PBE+D3(BJ) predicts that CaCl2H2K2 (space group P4/mmm) has a ΔEf of -1.3 eV/atom.
r²SCAN predicts that W2CSi (space group P-6m2) has a stiffness matrix element C13 of 204.2 GPa, a stiffness matrix element C33 of 611.3 GPa, a stiffness matrix element C44 of 237.0 GPa, a Poisson's ratio (Hill) of 0.248, a longitudinal sound velocity vl (polycrystalline) of 6.324 km s⁻¹ and a vt (polycrystal) of 3.661 km s⁻¹.
PET-MAD-S 1.6 (machine-learned potential) gives A-La2O3 (-3% (0001) biaxial strain) an E_strain of 23.84 meV per atom and a direction-averaged in-plane stress σip (positive for tension) of -8.088 GPa.
PBE predicts that rhombohedral Bi (remark: doubtful) has a DOS near EF (about ±0.4 eV) of 0.155 states/eV per atom.
PBEsol gives AuMn4Zn3 (space group P4/mmm) (uniaxially strained by -0.5% along [100]) a DOS near EF (about ±0.2 eV) of 0.606 states/eV per atom, a degree of spin polarisation around EF of -33.78 % and a maximum spin magnetic moment on a single atom of 3.783 μB.
rev-vdW-DF2 gives W2Se3Te (space group P3m1) (+0.5% biaxial strain in the (0001) plane) a hole effective mass (harmonic mean over directions) of 0.993 m_0, an E_strain of 0.634 meV per atom and a direction-averaged in-plane stress σip (positive for tension) of 0.995 GPa.
MACE-MPA-0 (machine-learned potential) predicts that GeN4Si2 (space group Imma) (sheared by +1.12% between the [010] and [001] axes) has an E_strain of 1.122 meV per atom and a shear stress τ of 3.557 GPa.
SevenNet-0 (machine-learned potential) gives CuO2Zn (space group P-4m2) a Voigt–Reuss–Hill shear modulus of 22.50 GPa, a modulus of elasticity (Hill average) of 63.95 GPa, a stiffness matrix element C11 of 178.8 GPa, a stiffness matrix element C12 of 98.58 GPa, a stiffness matrix element C13 of 130.3 GPa and a stiffness matrix element C33 of 144.3 GPa.
PBE gives YAl3N4 (space group Cmmm) (-1.5% biaxial strain in the (001) plane) a cell volume per atom of 10 Å^3/atom.
LDA predicts that Bi2Sb4Se2Te7 (space group C2/m) (uniaxially strained by +0.8% along [010]) has a cell volume per atom of 31 Å^3/atom.
PBE+D3(BJ) gives ordered MoSe1.5Te0.5 (space group P3m1) (+0.5% (0001) biaxial strain) an a-axis lattice constant of 3.348 Å, a unit-cell parameter c of 12.94 Å, a crystal density of 7.358 g/cm³, an average nearest-neighbor distance of 2.566 Å, a shortest Se–neighbor distance in the first coordination shell of 2.531 Å and a maximum first-shell Se–neighbour separation r_max of 2.544 Å.
PBEsol predicts that Al2NP (space group P3m1) has a Voigt–Reuss–Hill shear modulus of 55.95 GPa, a modulus of elasticity (Hill average) of 144.8 GPa, a stiffness matrix element C11 of 187.0 GPa, a stiffness matrix element C12 of 78.79 GPa, a stiffness matrix element C13 of 69.64 GPa and a stiffness matrix element C33 of 248.4 GPa.
MACE-MPA-0 (machine-learned potential) gives AlGaO6Sc2 (space group Cm) (uniaxially strained by -1% along [100]) a cell volume per atom of 11 Å^3/atom.
PBEsol predicts that ordered Cd0.5Zn0.5Te (space group R-3m) has a ΔEf of -0.2 eV/atom.
GW (G0W0 from PBE) predicts that HfO2 (space group P42/nmc) (uniaxially strained by -1.5% along [001]) has a calculated bandgap of 6.2 eV. In the lab, unstrained HfO2 (phase not stated) shows a band gap of 5.78 eV.
PBEsol predicts that O6Sr2TiZr (space group I4/m) (ε = +1% along [001], all other strain components zero) (remark: without LO-TO splitting) has a highest Γ-point phonon frequency of 794 cm^-1.
r²SCAN+rVV10 predicts that Ni5Ti (space group F-43m) (in the unit cell of ZrNi5) has a calculated bandgap of 0.0 eV.
HSE06@PBE predicts that WSSe (space group R3m) (at 1 GPa) has a calculated bandgap of 1.2 eV. Experiment gives WSSe (R3m) an optical gap of 1.77 eV (film, 1 layer, 295 K, micro-photoluminescence peak).
PBEsol gives In2Pt (space group Fm-3m) (remark: without LO-TO splitting) a highest Γ-point phonon frequency of 140 cm^-1.
LDA predicts that Lu4PdGe8 (space group Pmm2) has a DOS near EF (about ±0.4 eV) of 0.347 states/eV per atom.
GFN1-xTB (tight binding) gives ordered Ge0.2Si0.8 (space group R3m) (uniaxially strained by +1% along [0001]) a cell volume per atom of 23 Å^3/atom.
PBE+U gives AgCrF6K2 (space group Fm-3m) a ΔEf of -2.7 eV/atom.
PET-MAD-S 1.6 (machine-learned potential) predicts that ordered LaSb0.25P0.75 (space group Pm-3m) has a cell volume per atom of 29 Å^3/atom.
PET-MAD-S 1.6 (machine-learned potential) predicts that InAl2As3 (space group P3m1) (on the lattice of InAl2Sb3) has a B0 of 22 GPa.